Simulation summary

Within r²SCAN, MnV (space group Pm-3m) is found to have a density of 7.544 g/cm3, an average nearest-neighbor distance of 2.474 Å, a unit cell dimension a of 2.856 Å and an average distance from the V site to its 8 nearest neighbors of 2.474 Å. Experiment gives MnV (Pm-3m) a = 2.9 Å (diffraction).

Within HSE06, CuPN2 (space group #122) (biaxially strained by +0.8% in the (100) plane) is found to have a cell volume per atom of 9.7 Å³ per atom.

Within r²SCAN, Al5AgSeS7 (space group #160) is found to have a formation energy of -1.11 eV atom⁻¹.

Within PBEsol+SOC, Mg6MnO8 (space group #225) (under uniaxial strain of +0.5% in the [001] direction) is found to have a maximum local spin moment of 2.748 Bohr magnetons and a largest orbital moment magnitude on any atom of 0.017 Bohr magnetons.

Pb5SnS6 (space group P2/m) was studied in r²SCAN, where its minimum first-shell coordination distance d_min of S equals 2.934 Å and its longest center-to-vertex distance in the S coordination polyhedron equals 3.006 Å.

Ga3Al2P2Sb3 (space group I-4m2) was studied in SevenNet-l3i5 (machine-learned potential), where its cell volume per atom equals 25.9 Å³ per atom.

Within r²SCAN, Rb4OsO4 (space group #12) (remark: doubtful) is found to have a CBM effective mass of 3.71 mₑ.

Within rVV10+SOC, CrGa2S4 (space group P-3m1) is found to have a density of states N(E) averaged over approximately E_F ± 0.2 eV of 0.573 states/eV per atom, a maximum local spin moment of 3.186 Bohr magnetons and a largest orbital moment magnitude on any atom of 0.020 Bohr magnetons.

Within LDA, Sn2MgO3 (space group Pmn21) is found to have a CBM effective mass of 0.42 mₑ.

ordered Mg0.25Hg0.75S (space group #160) was studied in MS0, where its cell volume per atom equals 25.1 Å³ per atom.

Within MS2, ordered Cs0.75Na0.25Se (space group #71) is found to have a hole effective mass (harmonic mean over directions) of 1.235 mₑ.

Within PBEsol, Li2TlAsS4 (space group #121) is found to have an ε(0) of 12.8.

CuZnBi (space group #63) was studied in r2SCAN+rVV10 (remark: doubtful: two programs disagree under rev-vdW-DF2), where its lattice parameter c equals 3.888 Å.

Within r²SCAN, Hg2ZnSTe2 (space group #119) is found to have a formation energy of -0.33 eV atom⁻¹.

Ta3WC4 (space group #221) was studied in r²SCAN, where its calculated VBM–CBM gap equals 0.00 eV.

W5Mo7 (space group #10) (biaxially strained by +1% in the (001) plane) was studied in r²SCAN (remark: doubtful), where its density of states N(E) averaged over approximately E_F ± 0.4 eV equals 0.502 states/eV per atom.